Calculations on rhombohedral Ga5Al3P4As4 (space group R3m) (+1% equibiaxial strain in (10-10)) with PBEsol yield a calculated minimum direct band gap of 0.813 eV.
With PBE, we obtain for rhombohedral ordered Sn0.2Si0.3Ge0.5 (space group R3m) (+1.5% strain applied along the [0001] axis) a V/N of 25 Å³/atom.
With PBE0@PBE, we obtain for monoclinic LuNbO4 (space group P2_1) a calculated band gap of 5.6 eV.
Calculations on AuSb2 (space group Fm-3m) with LDA yield a V/N of 25 Å³/atom. In the lab, it shows a volume of 24.57 Å³/atom (diffraction).
With GLLB-SC, we obtain for tetragonal Ba2Zr6BCl17 (space group I4/m) (at 1.5 gigapascals) a calculated band gap of 1.9 eV.
Calculations on cubic NaSb (space group F-43m) with AM05 (remark: doubtful: it includes the strain energy of another functional's geometry) yield an E_form of 0.7 eV atom⁻¹. As measured, NaSb (P21/c) has a formation enthalpy of -66.11 kJ/mol (selected value of Hultgren et al.).
Calculations on TiSiO4 (space group P2) with SevenNet-0 (machine-learned potential) (remark: without LO-TO splitting) yield a highest optical phonon frequency at Γ of 1128 cm^-1.
Calculations on rhombohedral K3RbSeS4 (space group R3m) with vdW-DF-cx yield a V/N of 31 Å³/atom.
With PBE, we obtain for monoclinic Er2Cr2Al (space group C2/c) a lattice parameter a of 9.629 Å, a b-axis lattice constant of 5.704 Å, a unit cell dimension c of 7.938 Å and an interaxial angle β in the conventional cell of 104.8 deg.
Calculations on orthorhombic ordered In0.5Ga0.5P (space group Pmn2_1) with HSE06@PBE yield a calculated band gap of 1.8 eV. As measured, In0.5Ga0.5P (alloy, F-43m) has a band gap of 1.9 eV (298 K, direct, random alloy (disordered Ga/In)).
With PBEsol, we obtain for orthorhombic Ti2HfCN2 (space group Immm) (-1.6% equibiaxial strain in (100)) a V/N of 10 Å³/atom.
Calculations on ScNbO4 (space group P-4m2) with rSCAN yield a V/N of 11 Å³/atom.